Computed values

We ran PBE0 on α-CsCl and found that its isotropic shear modulus is 8.62 GPa, its isotropic Young's modulus is 21.9 GPa, its isotropic Poisson's ratio is 0.268, its elastic constant C11 is 34.6 GPa, its elastic constant C12 is 6.3 GPa and its elastic constant C13 is 6.3 GPa. Experiment gives it a shear modulus of 10 GPa (cubic, polycrystal, 293 K), a Young's modulus of 25 GPa (cubic, 293 K, polycrystal average from single-crystal data), a Poisson's ratio of 0.27 (cubic, polycrystal, 293 K), a C11 of 36.83 GPa (CsCl type, single crystal, 286 K, adiabatic) and a C12 of 8.82 GPa (CsCl type, single crystal, 298 K). We ran r2SCAN on rock-salt LaTe and found that its isotropic shear modulus is 23.2 GPa, its isotropic Young's modulus is 61.5 GPa, its isotropic Poisson's ratio is 0.324, its elastic constant C11 is 145 GPa, its elastic constant C12 is 14.6 GPa and its elastic constant C13 is 14.6 GPa. When perovskite SmScO₃ is calculated with r2SCAN+rVV10, the isotropic shear modulus is 91.0 GPa, the isotropic Young's modulus is 234 GPa, the isotropic Poisson's ratio is 0.286, the elastic constant C11 is 318 GPa, the elastic constant C12 is 124 GPa and the elastic constant C13 is 137 GPa. We ran BEEF-vdW on rock-salt NaI and found that its isotropic shear modulus is 9.57 GPa, its isotropic Young's modulus is 23.9 GPa, its isotropic Poisson's ratio is 0.250, its elastic constant C11 is 32.4 GPa, its elastic constant C12 is 7.7 GPa and its elastic constant C13 is 7.7 GPa. Experimentally, it has a shear modulus of 8.5 GPa (polycrystal, 298 K), a Young's modulus of 22 GPa, a Poisson's ratio of 0.28 (single crystal, 300 K, isotropic average of handbook single-crystal elastic constants), a C11 of 30.07 GPa (300 K) and a C12 of 9 GPa (single crystal). We ran r2SCANh on Cr1 Ge2 Li1 O6 (space group P2₁/c) and found that its isotropic shear modulus is 66.5 GPa, its isotropic Young's modulus is 167 GPa, its isotropic Poisson's ratio is 0.254, its elastic constant C11 is 210 GPa, its elastic constant C12 is 87.5 GPa and its elastic constant C13 is 70.5 GPa. We ran revTPSS on NaClO3 (space group P213) and found that its isotropic shear modulus is 12.7 GPa, its isotropic Young's modulus is 31.8 GPa, its isotropic Poisson's ratio is 0.249, its elastic constant C11 is 42.0 GPa, its elastic constant C12 is 10.7 GPa and its elastic constant C13 is 10.7 GPa. When it is measured, the shear modulus is 13.8 GPa (cubic, 298 K, Hill average of single-crystal constants, ultrasonic pulse), the Poisson's ratio is 0.271 (cubic, 298 K, Hill average of single-crystal constants, ultrasonic pulse), the C11 is 49.9 GPa (single crystal, 293 K, ultrasonic) and the C12 is 13.9 GPa (at 298 K, by ultrasonic pulse superposition, on a single crystal). When As2 In2 Sr1 (space group P6₃/mmc) is calculated with r2SCAN+D4, the isotropic shear modulus is 33.3 GPa, the isotropic Young's modulus is 82.1 GPa, the isotropic Poisson's ratio is 0.235, the elastic constant C11 is 98.2 GPa, the elastic constant C12 is 28.2 GPa and the elastic constant C13 is 28.9 GPa. When NaCl-type YbS is calculated with BLYP, the isotropic shear modulus is 43.9 GPa, the isotropic Young's modulus is 103 GPa, the isotropic Poisson's ratio is 0.176, the elastic constant C11 is 131 GPa, the elastic constant C12 is 14.5 GPa and the elastic constant C13 is 14.5 GPa. When scheelite LiLuF₄ is calculated with BLYP, the isotropic shear modulus is 34.7 GPa, the isotropic Young's modulus is 90.8 GPa, the isotropic Poisson's ratio is 0.309, the elastic constant C11 is 123 GPa, the elastic constant C12 is 48.0 GPa and the elastic constant C13 is 56.1 GPa. We ran AM05 on NaSi3BO8 (space group P-1) and found that its isotropic shear modulus is 45.5 GPa, its isotropic Young's modulus is 111 GPa, its isotropic Poisson's ratio is 0.218, its elastic constant C11 is 208 GPa, its elastic constant C12 is 9.0 GPa and its elastic constant C13 is 44.5 GPa. We ran optB88-vdW on gamma-CuI (space group F-43m) and found that its isotropic shear modulus is 13.8 GPa, its isotropic Young's modulus is 37.3 GPa, its isotropic Poisson's ratio is 0.350, its elastic constant C11 is 51.6 GPa, its elastic constant C12 is 36.2 GPa and its elastic constant C13 is 36.2 GPa. In experiments on it, the C11 is 45.1 GPa (sphalerite) and the C12 is 30.7 GPa (sphalerite). We ran optB86b-vdW on As2 Pt1 (space group Pa3̄) and found that its isotropic shear modulus is 87.3 GPa, its isotropic Young's modulus is 218 GPa, its isotropic Poisson's ratio is 0.247, its elastic constant C11 is 305 GPa, its elastic constant C12 is 63.3 GPa and its elastic constant C13 is 63.3 GPa. When Fe1 Nb1 Sb1 (space group F4̄3m) is calculated with vdW-DF2, the isotropic shear modulus is 63.5 GPa, the isotropic Young's modulus is 165 GPa, the isotropic Poisson's ratio is 0.294, the elastic constant C11 is 248 GPa, the elastic constant C12 is 76.2 GPa and the elastic constant C13 is 76.2 GPa. When antifluorite Mg₂Pb is calculated with r2SCAN, the isotropic shear modulus is 33.0 GPa, the isotropic Young's modulus is 78.4 GPa, the isotropic Poisson's ratio is 0.190, the elastic constant C11 is 80.0 GPa, the elastic constant C12 is 23.3 GPa and the elastic constant C13 is 23.3 GPa. When it is measured, the shear modulus is 28.3 GPa, the Young's modulus is 68.2 GPa, the Poisson's ratio is 0.21, the C11 is 71.7 GPa and the C12 is 22.1 GPa. When PdCrO2 (space group R-3m) is calculated with LAK, the isotropic shear modulus is 72.6 GPa, the isotropic Young's modulus is 191 GPa, the isotropic Poisson's ratio is 0.318, the elastic constant C11 is 258 GPa, the elastic constant C12 is 96.0 GPa and the elastic constant C13 is 112 GPa. When NaCl-type HfC is calculated with vdW-DF-cx, the isotropic shear modulus is 190 GPa, the isotropic Young's modulus is 456 GPa, the isotropic Poisson's ratio is 0.199, the elastic constant C11 is 549 GPa, the elastic constant C12 is 105 GPa and the elastic constant C13 is 105 GPa. As measured, it has a shear modulus of 195 GPa (room-temperature experiment of Brown et al. 1966), a Young's modulus of 400 GPa (293 K), a Poisson's ratio of 0.18 (cubic), a C11 of 500 GPa and a C12 of 114 GPa (B1 NaCl, 298 K).